DFT results

When NbMoPt6 [P-6m2] (-2% uniaxial strain along [0001]) is calculated with DFT (r2SCAN), the unit-cell parameter a is 5.581 Å, the c is 4.555 Å, the D_calc is 18.37 g cm⁻³, the average nearest-neighbour interatomic distance is 2.738 Å, the minimum first-shell distance around Pt is 2.705 Å and the longest Pt bond length in the first coordination shell is 2.876 Å.

We ran DFT (PBE) on ordered Cd0.5Zn0.5S0.5Se0.5 [P3m1] ((0001) in-plane biaxial strain of +1.2%) and found that its unit-cell parameter a is 4.169 Å, its c is 6.703 Å, its D_calc is 4.753 g cm⁻³, its average nearest-neighbour interatomic distance is 2.452 Å, its minimum first-shell distance around S is 2.357 Å and its longest S bond length in the first coordination shell is 2.562 Å.

We ran DFT (PBE) on Ti3B2Si [P63/mmc] (+1.6% biaxial strain in the (0001) plane) and found that its unit-cell parameter a is 3.198 Å, its c is 18.14 Å, its D_calc is 3.995 g cm⁻³, its average nearest-neighbour interatomic distance is 2.308 Å, its minimum first-shell distance around Si is 2.698 Å and its longest Si bond length in the first coordination shell is 2.698 Å.

When GePbCSn [P-4m2] (-2.4% biaxial strain in the (001) plane) is calculated with DFT (PBE), the unit-cell parameter a is 3.928 Å, the c is 12.30 Å, the D_calc is 7.184 g cm⁻³, the average nearest-neighbour interatomic distance is 2.428 Å, the minimum first-shell distance around Sn is 2.281 Å and the longest Sn bond length in the first coordination shell is 2.611 Å.

When MgAgAs-type ScAuSn is calculated with DFT (PBE), the unit-cell parameter a is 6.507 Å, the D_calc is 8.695 g cm⁻³ and the average nearest-neighbour interatomic distance is 2.817 Å. Experimentally, it has a = 6.422 Å (MgAgAs type, X-ray powder diffraction).

We ran DFT (PBE) on silver indium ditelluride (AgInTe2) [R3m] and found that its unit-cell parameter a is 4.669 Å, its c is 22.47 Å, its D_calc is 5.612 g cm⁻³, its average nearest-neighbour interatomic distance is 2.804 Å, its minimum first-shell distance around In is 2.767 Å and its longest In bond length in the first coordination shell is 2.957 Å. In experiments on AgInTe2 (chalcopyrite, I-42d), the density is 6.12 g/cm³ (X-ray).

We ran DFT (r2SCAN) on PdHgPb4 [I422] (uniaxial strain ∥ [001]: +1%) and found that its unit-cell parameter a is 7.406 Å, its c is 5.783 Å, its D_calc is 11.89 g cm⁻³, its average nearest-neighbour interatomic distance is 3.055 Å, its minimum first-shell distance around Pd is 2.891 Å and its longest Pd bond length in the first coordination shell is 3.137 Å.

We ran DFT (r2SCAN) on GeSb2Se2Te2 [R-3m] ((0001) in-plane biaxial strain of +1.5%) and found that its unit-cell parameter a is 4.216 Å, its c is 37.77 Å, its D_calc is 6.248 g cm⁻³, its average nearest-neighbour interatomic distance is 2.924 Å, its minimum first-shell distance around Ge is 2.837 Å and its longest Ge bond length in the first coordination shell is 2.837 Å.

We ran DFT (PBEsol) on MgScGaO4 [R3m] ((0001) in-plane biaxial strain of +0.8%) and found that its unit-cell parameter a is 3.326 Å, its c is 24.85 Å, its D_calc is 4.248 g cm⁻³, its average nearest-neighbour interatomic distance is 1.976 Å, its minimum first-shell distance around Ga is 1.919 Å and its longest Ga bond length in the first coordination shell is 1.962 Å.

We ran DFT (PBE) on PtNi3Si4 [P4mm] and found that its unit-cell parameter a is 3.239 Å, its c is 9.592 Å, its D_calc is 7.977 g cm⁻³ and its average nearest-neighbour interatomic distance is 2.335 Å.

We ran DFT (PBEsol) on NaY2CuS4 [Cmcm] and found that its unit-cell parameter a is 3.854 Å, its unit cell dimension b is 12.88 Å, its c is 13.47 Å, its D_calc is 3.901 g cm⁻³, its average nearest-neighbour interatomic distance is 2.530 Å and its minimum first-shell distance around Y is 2.684 Å.

When ordered In0.75Ga0.25Se0.75S0.25 [P3m1] ((0001) in-plane biaxial strain of +1.2%) is calculated with PBE+D3(BJ), the unit-cell parameter a is 3.975 Å, the c is 16.20 Å, the D_calc is 5.117 g cm⁻³, the average nearest-neighbour interatomic distance is 2.597 Å, the minimum first-shell distance around S is 2.556 Å and the longest S bond length in the first coordination shell is 2.556 Å.

When ordered NiGe0.5Si0.5 [P21/m] (pressure: 2 GPa) is calculated with DFT (PBE), the unit-cell parameter a is 5.273 Å, the unit cell dimension b is 3.391 Å, the c is 5.733 Å, the D_calc is 7.066 g cm⁻³, the average nearest-neighbour interatomic distance is 2.309 Å and the minimum first-shell distance around Ni is 2.280 Å.

When EuRu2CP [Cmcm] is calculated with PBE+U, the unit-cell parameter a is 3.933 Å, the unit cell dimension b is 10.94 Å and the c is 7.161 Å.

When Cs4SnPbCl12 [P4/mmm] is calculated with DFT (PBEsol), the unit-cell parameter a is 7.329 Å, the c is 10.36 Å, the D_calc is 3.828 g cm⁻³ and the average nearest-neighbour interatomic distance is 2.752 Å.

When HfNbO4 [P-4m2] (+1% uniaxial strain along [001]) is calculated with DFT (PBEsol), the unit-cell parameter a is 3.539 Å, the c is 5.086 Å, the D_calc is 8.743 g cm⁻³, the average nearest-neighbour interatomic distance is 2.044 Å, the minimum first-shell distance around Hf is 2.054 Å and the longest Hf bond length in the first coordination shell is 2.054 Å.

When MoVSSe3 [P3m1] ((0001) in-plane biaxial strain of -2%) is calculated with PBE+D3(BJ), the unit-cell parameter a is 3.184 Å, the c is 12.45 Å, the D_calc is 6.317 g cm⁻³, the average nearest-neighbour interatomic distance is 2.444 Å, the minimum first-shell distance around V is 2.324 Å and the longest V bond length in the first coordination shell is 2.481 Å.

We ran DFT (PBE) on Cr3AuGe6 [C2/m] and found that its unit-cell parameter a is 6.474 Å, its unit cell dimension b is 3.924 Å, its c is 13.91 Å and its conventional-cell β is 98.70 degrees.

When chromous bromide (CrBr2) [C2/m] (pressure: 3 GPa) is calculated with rVV10 (remark: not the ground state), the unit-cell parameter a is 6.906 Å, the unit cell dimension b is 3.627 Å, the c is 5.849 Å, the D_calc is 4.814 g cm⁻³ and the average nearest-neighbour interatomic distance is 2.541 Å. When CrBr2 (C2/m) is measured, a = 7.114, b = 3.649, c = 6.217 Å (on the paper's own axes). When CrBr2 (monoclinic, C2/m) at ambient pressure is measured, the density is 4.236 g/cm³ (298 K).

We ran DFT (PBE) on ordered In0.5Al0.5P0.5As0.5 [P3m1] and found that its unit-cell parameter a is 4.106 Å, its c is 6.800 Å, its D_calc is 4.142 g cm⁻³ and its average nearest-neighbour interatomic distance is 2.499 Å.

We ran DFT (PBE) on beta-Sn3N4 [P63/m] (-1.5% uniaxial strain along [0001]) and found that its unit-cell parameter a is 8.974 Å, its c is 3.420 Å, its D_calc is 5.738 g cm⁻³, its average nearest-neighbour interatomic distance is 2.047 Å, its minimum first-shell distance around Sn is 2.047 Å and its longest Sn bond length in the first coordination shell is 2.076 Å. Experiment gives unstrained Sn3N4 (γ, spinel, Fd-3m) a density of 7.42 g/cm³.

We ran DFT (PBEsol) on ThIr2 [Fd-3m] and found that its unit-cell parameter a is 7.617 Å, its D_calc is 18.53 g cm⁻³ and its average nearest-neighbour interatomic distance is 2.848 Å. When ThIr2 (Fd-3m) is measured, a = 7.642 Å (diffraction).

We ran PBE+D3(BJ) on 1T-stannic selenide ((0001) in-plane biaxial strain of -1.5%) and found that its unit-cell parameter a is 3.784 Å, its c is 6.105 Å, its D_calc is 6.069 g cm⁻³, its average nearest-neighbour interatomic distance is 2.716 Å, its minimum first-shell distance around Sn is 2.716 Å and its longest Sn bond length in the first coordination shell is 2.716 Å. When unstrained SnSe2 (P-3m1) is measured, a = 3.811, c = 6.141 Å (diffraction). When unstrained SnSe2 (trigonal, P-3m1) is measured, the density is 6.01 g/cm³.

When Fe3NiB4 [Imm2] (-1% uniaxial strain along [001]) is calculated with DFT (PBEsol), the unit-cell parameter a is 2.921 Å, the unit cell dimension b is 2.921 Å, the c is 14.52 Å, the D_calc is 7.226 g cm⁻³, the average nearest-neighbour interatomic distance is 1.938 Å and the minimum first-shell distance around Ni is 2.073 Å.